anatase-type ZrO2 [I41/amd] by HSE06 -> density ρ 4.782 g/cm3, ⟨d_NN⟩ 2.069 Å, unit-cell parameter a 4.002 Å, cell parameter along the c axis 10.69 Å, average distance between Zr and its 6 nearest neighbours 2.095 Å; vs measured: ZrO2 (phase not stated): density = 6.1 g/cm³ (ceramic, approximate value)
LaYNi₂Au [Pmma], periodic 2/2 multilayer by r2SCAN -> density ρ 8.919 g/cm3, ⟨d_NN⟩ 2.638 Å, unit-cell parameter a 3.857 Å, b 3.766 Å, cell parameter along the c axis 13.90 Å, average distance between La and its 10 nearest neighbours 3.087 Å
Nb₃In [Pm3̄n] by r2SCAN -> density ρ 8.754 g/cm3, ⟨d_NN⟩ 2.731 Å, unit-cell parameter a 5.305 Å, average distance between In and its 12 nearest neighbours 2.966 Å; vs measured: a = 5.3 Å (powder)
Fe₂Pt₃Co [P4/mmm] by r2SCAN -> density ρ 15.24 g/cm3, ⟨d_NN⟩ 2.671 Å, unit-cell parameter a 2.712 Å, cell parameter along the c axis 11.20 Å, average distance between Co and its 12 nearest neighbours 2.677 Å
CoNi₃Se₂S₂ [P4̄2m], periodic 2/2 multilayer by PBEsol -> density ρ 5.682 g/cm3, ⟨d_NN⟩ 2.223 Å, unit-cell parameter a 5.100 Å, cell parameter along the c axis 10.27 Å, average distance between Se and its 4 nearest neighbours 2.290 Å, average distance between S and its 4 nearest neighbours 2.184 Å
MoWB₂O₈ [P4̄], periodic 1/1 multilayer by r2SCAN -> density ρ 4.084 g/cm3, ⟨d_NN⟩ 1.527 Å, unit-cell parameter a 4.807 Å, cell parameter along the c axis 7.555 Å, average distance between W and its 4 nearest neighbours 1.799 Å, average distance between Mo and its 4 nearest neighbours 1.887 Å
V6GaNi [P-4m2], 2 + 2 superlattice by r2SCAN -> density ρ 6.954 g/cm3, ⟨d_NN⟩ 2.376 Å, unit-cell parameter a 4.683 Å, cell parameter along the c axis 9.453 Å, average distance between Ni and its 12 nearest neighbours 2.604 Å, average distance between Ga and its 12 nearest neighbours 2.649 Å
Sc2AlGaN4 [Pm], 1 + 1 superlattice by PBEsol -> density ρ 4.075 g/cm3, ⟨d_NN⟩ 1.952 Å, unit-cell parameter a 4.993 Å, b 3.338 Å, cell parameter along the c axis 5.932 Å, cell angle beta (conventional cell) 90.03 °
Hf₂CuPd [P4mm], periodic 1/1 multilayer by r2SCAN -> density ρ 12.59 g/cm3, ⟨d_NN⟩ 2.749 Å, unit-cell parameter a 3.322 Å, cell parameter along the c axis 6.297 Å, average distance between Pd and its 14 nearest neighbours 2.975 Å, average distance between Cu and its 14 nearest neighbours 2.965 Å
CdHgSeS [P3m1], periodic 3/3 multilayer by r2SCAN -> density ρ 7.990 g/cm3, ⟨d_NN⟩ 2.783 Å, unit-cell parameter a 3.958 Å, cell parameter along the c axis 19.49 Å, average distance between Se and its 6 nearest neighbours 2.845 Å, average distance between S and its 6 nearest neighbours 2.764 Å
MnNiSeS [Pmm2], periodic 1/1 multilayer by r²SCAN+rVV10 -> density ρ 5.444 g/cm3, ⟨d_NN⟩ 2.206 Å, unit-cell parameter a 3.595 Å, b 3.623 Å, cell parameter along the c axis 5.261 Å, average distance between S and its 4 nearest neighbours 2.171 Å
MnFeCo₂Si₂ [Pmc2₁], periodic 1/1 multilayer by PBEsol -> density ρ 7.063 g/cm3, ⟨d_NN⟩ 2.282 Å, unit-cell parameter a 3.570 Å, b 6.742 Å, cell parameter along the c axis 5.564 Å, average distance between Mn and its 15 nearest neighbours 2.687 Å
SrNiRuSiGe [P-4m2], 2 + 2 superlattice by r2SCAN -> density ρ 6.417 g/cm3, ⟨d_NN⟩ 2.541 Å, unit-cell parameter a 4.057 Å, cell parameter along the c axis 10.95 Å, average distance between Ge and its 4 nearest neighbours 2.402 Å, average distance between Si and its 4 nearest neighbours 2.337 Å
Sc₈FeRuCo₂ [P422], periodic 1/1 multilayer by r2SCAN -> density ρ 4.670 g/cm3, ⟨d_NN⟩ 2.696 Å, unit-cell parameter a 6.274 Å, cell parameter along the c axis 5.731 Å, average distance between Ru and its 10 nearest neighbours 2.767 Å, average distance between Fe and its 10 nearest neighbours 2.723 Å
Pt₆AgAu [P4/mmm], periodic 3/3 multilayer by r2SCAN -> density ρ 19.45 g/cm3, ⟨d_NN⟩ 2.808 Å, unit-cell parameter a 3.981 Å, cell parameter along the c axis 23.85 Å, average distance between Ag and its 12 nearest neighbours 2.809 Å, average distance between Au and its 12 nearest neighbours 2.818 Å
FeCo2Ir2ZnGa2 [P4/mmm], 2 + 2 superlattice by PBEsol -> density ρ 12.77 g/cm3, ⟨d_NN⟩ 2.495 Å, unit-cell parameter a 4.135 Å, cell parameter along the c axis 11.61 Å, average distance between Ir and its 8 nearest neighbours 2.589 Å, average distance between Co and its 8 nearest neighbours 2.466 Å
LaTaFeSn₂ [Cmme], periodic 1/1 multilayer by r2SCAN -> density ρ 8.737 g/cm3, ⟨d_NN⟩ 2.841 Å, unit-cell parameter a 6.038 Å, b 12.62 Å, cell parameter along the c axis 6.119 Å, average distance between Ta and its 8 nearest neighbours 2.915 Å
WNbSe₂S₂ [P6̄m2], periodic 2/2 multilayer by r²SCAN+D3(BJ) -> density ρ 6.940 g/cm3, ⟨d_NN⟩ 2.500 Å, unit-cell parameter a 3.315 Å, cell parameter along the c axis 12.54 Å, average distance between S and its 3 nearest neighbours 2.467 Å, average distance between Se and its 3 nearest neighbours 2.533 Å
BaSrRuNbO₆ [R3̄m], periodic 2/2 multilayer by r2SCAN -> density ρ 6.592 g/cm3, ⟨d_NN⟩ 2.157 Å, unit-cell parameter a 5.685 Å, cell parameter along the c axis 27.80 Å, average distance between Sr and its 12 nearest neighbours 2.817 Å, average distance between Ba and its 12 nearest neighbours 2.865 Å
VCoIrSi₃ [R3m], periodic 2/2 multilayer by r2SCAN -> density ρ 7.552 g/cm3, ⟨d_NN⟩ 2.361 Å, unit-cell parameter a 3.865 Å, cell parameter along the c axis 39.40 Å, average distance between Co and its 8 nearest neighbours 2.349 Å, average distance between Ir and its 8 nearest neighbours 2.454 Å
Ni₂Pd₂Si [Cmmm], periodic 1/1 multilayer by r2SCAN -> density ρ 8.916 g/cm3, ⟨d_NN⟩ 2.337 Å, unit-cell parameter a 3.540 Å, b 9.652 Å, cell parameter along the c axis 3.906 Å, average distance between Pd and its 2 nearest neighbours 2.399 Å
PtAuAg₂ [R3̄m], periodic 4/4 multilayer by r2SCAN -> density ρ 15.12 g/cm3, ⟨d_NN⟩ 2.849 Å, unit-cell parameter a 2.850 Å, cell parameter along the c axis 113.9 Å, average distance between Au and its 12 nearest neighbours 2.888 Å, average distance between Pt and its 12 nearest neighbours 2.850 Å
KGdSe₂ [R3̄m] by PBEsol -> density ρ 5.119 g/cm3, ⟨d_NN⟩ 2.982 Å, unit-cell parameter a 4.193 Å, cell parameter along the c axis 22.64 Å, average distance between Se and its 3 nearest neighbours 2.884 Å
TiB [Cmcm] by r2SCAN -> density ρ 4.590 g/cm3, ⟨d_NN⟩ 2.087 Å, unit-cell parameter a 3.284 Å, b 8.478 Å, cell parameter along the c axis 3.050 Å, average distance between Ti and its 7 nearest neighbours 2.385 Å; vs measured: TiB (Pnma): density = 4.5 g/cm³